DFT results

trigonal Ga3Pd2 (space group P-3m1) | r2SCAN+D3(BJ) | atomic volume 16 Å3/atom
trigonal MoTiSSe3 (space group P3m1) | vdW-DF3-opt2 | atomic volume 20 Å3/atom
monoclinic ScYGe2O7 (space group C2), -2.4% equibiaxial strain in (001) | r2SCAN+D3(BJ)-ATM | atomic volume 13 Å3/atom
Mn3CuN (space group P-4m2) | HSE12s | atomic volume 14 Å3/atom
Ca3Cu2Zn2P4 (space group P-3m1), -3% uniaxial strain along [0001] | DFT (r2SCAN) | atomic volume 18 Å3/atom; vs measured: unstrained Ca3Cu2Zn2P4 (P-3m1): volume = 18.71 Å³/atom (diffraction)
tetragonal Al4InP3As2 (space group I-4m2) | DFT (PBEsol) | atomic volume 22 Å3/atom
monoclinic Cu2Ir (space group C2/m) | vdW-DF3-opt2 | atomic volume 13 Å3/atom
tetragonal TaP (space group I41md) | DFT (r2SCAN) | atomic volume 16 Å3/atom